Sr2Pt3AgAl4 (space group P-4m2), substitutional lanthanum impurity at the strontium site, substitution level 1/8
functional: PBEsol
energy of substitution: -0.56 eV

SrNiAl2(110) surface (space group Cmcm), 7.7 Å thin film
functional: PBEsol
average DOS within approximately ±0.2 eV of the Fermi level: 0.530 states/eV per atom

Pb4SSe2Te (space group P4/mmm)
functional: HSE06
atomic volume: 30.1 Å^3/atom

ScNbO4 (space group Cmcm)
functional: HSE06
calculated band gap: 5.13 eV
measured: ScNbO4 (monoclinic wolframite-type, P2/c): band gap = 4.8 eV (powder, UV-vis diffuse reflectance)

YInI6 (space group C2)
functional: HSE06+D3
average interlayer spacing: 7.181 angstrom

LaPtGeSi (space group P21/m), (010) surface, 13.0 Å film
functional: r2SCAN+D3(BJ)-ATM+SOC
remark: doubtful: it includes the strain energy of another functional's geometry
surface energy σ: 1.36 J/m2

Rh4Pt5Zn(110) surface (space group P4/mmm), 3.9 Å thin film
functional: TM
average DOS within approximately ±0.2 eV of the Fermi level: 1.658 states/eV per atom

HfZrSe3Te (space group P-3m1), neutral selenium-site vacancy (site 1 of 3), relative to the pure elements, supercell of 36 atoms
functional: HSE06+D3(BJ)
remark: doubtful: it includes the strain energy of another functional's geometry
formation energy: 4.51 eV

NbAlC (space group P4/nmm)
functional: HSE06
average DOS within approximately ±0.2 eV of the Fermi level: 0.389 states/eV per atom

InSeF (space group C2/m), isolated sheet, 1L
functional: rev-vdW-DF2
enthalpy of formation: -1.36 eV atom⁻¹

MnZnF4 (space group Pnc2), neutral zinc-on-manganese antisite defect, 24-atom supercell
functional: r2SCAN+rVV10
remark: not the ground state
total magnetic moment per cell: 15 μ_B
maximum atom-resolved spin moment: 4.418 μ_B

CaAu2In2(100) surface (space group I4/mmm), 4.3 Å thin film
functional: PET-OMat-S (machine-learned potential)
surface energy σ: 0.55 J/m2

Ti2In(001) surface (space group Cmcm), 12.0 Å thin film
functional: HSE06
remark: doubtful: it includes the strain energy of another functional's geometry
surface energy σ: 1.86 J/m2

Sc4PtIn3(110) surface (space group P4/mmm), 6.8 Å thin film
functional: AM05
remark: doubtful
average DOS within approximately ±0.2 eV of the Fermi level: 0.907 states/eV per atom

Sr2Bi2O7 (space group Imma), substitutional yttrium impurity at the strontium site (site 1 of 2), substitution level 1/8
functional: HSE06
calculated width of the largest electronic gap close to E_F: 1.500 eV
calculated occupied-unoccupied gap: 0.000 eV

Fe3PtPd2(110) surface (space group Pmmm), 6.5 Å thin film
functional: PBEsol+DMFT
max. long-lived d moment (PM state): 2.876 μ_B
largest instantaneous d-shell magnetic moment: 2.980 μ_B